Calculated properties

Crystal & Space group & System & Theory & Remark & Volume [A^3/atom] & observed \\
\hline
chromium iron cobalt oxide Cr$_{2}$FeCoO$_{6}$ & R3 & (11-20) in-plane biaxial strain of +0.5% & SevenNet-0 (machine-learned potential) & - & 10.4 & - \\
Hg6SSe4Te & P3m1 & - & MACE-MPA-0 (machine-learned potential) & - & 31.4 & - \\
HfGeSiO$_{6}$ & P2 & - & r²SCAN & - & 17.9 & - \\
NbWAs2P2 & Cm & -3% uniaxial strain along [001] & GGA-PBEsol & - & 16.1 & - \\
rutile GeO2 & P42/mnm & - & GGA-PBEsol & - & 9.4 & volume 9.20 Å³/atom (diffraction) \\
molybdenum cobalt silicide MoCoSi$_{4}$ & R-3m & P = 1.5 GPa & GGA-PBEsol & - & 13.8 & - \\
rutile TiO$_{2}$ & P4$_{2}$/mnm & (001) in-plane biaxial strain of -3% & Buckingham (force field) & - & 9.7 & unstrained TiO2 (P42/mnm): volume 10.41 Å³/atom (diffraction) \\
ruthenium cobalt silicide RuCoSi$_{4}$ & R-3m & P = 4 GPa & GGA-PBE & - & 13.8 & - \\
Ti4AlN3 & P63/mmc & +1% biaxial strain in the (0001) plane & PET-MAD-S 1.6 (machine-learned potential) & - & 11.5 & unstrained Ti4AlN3 (P63/mmc): volume 11.33 Å³/atom (diffraction) \\
SiSn & R3m & - & GGA-PBE & - & 27.9 & - \\
CsCl-type TiPd & - & - & SevenNet-0 (machine-learned potential) & - & 16.1 & volume 16.08 Å³/atom (diffraction) \\
ruthenium vanadium oxide RuVO$_{4}$ & P-42$_{1}$m & - & SevenNet-l3i5 (machine-learned potential) & doubtful: it relaxed to a cell whose proportions differ from the given one's by over 8% & 10.6 & - \\
indium gallium arsenide In$_{7}$GaAs$_{8}$ & Pm & - & PET-MAD-S 1.6 (machine-learned potential) & - & 27.7 & - \\
AlB$_{3}$N$_{4}$ & C2/m & - & r2SCAN+D3(BJ) & - & 9.8 & - \\
Ga$_{4}$N$_{3}$As & Amm2 & P = 1.5 GPa & PET-OMat-S (machine-learned potential) & - & 14.2 & - \\
rubidium nickel fluoride Rb$_{2}$NiF$_{6}$ & Fm-3m & (001) in-plane biaxial strain of +3% & GGA-PBEsol & - & 17.0 & unstrained Rb2NiF6 (Fm-3m): volume 16.83 Å³/atom (diffraction) \\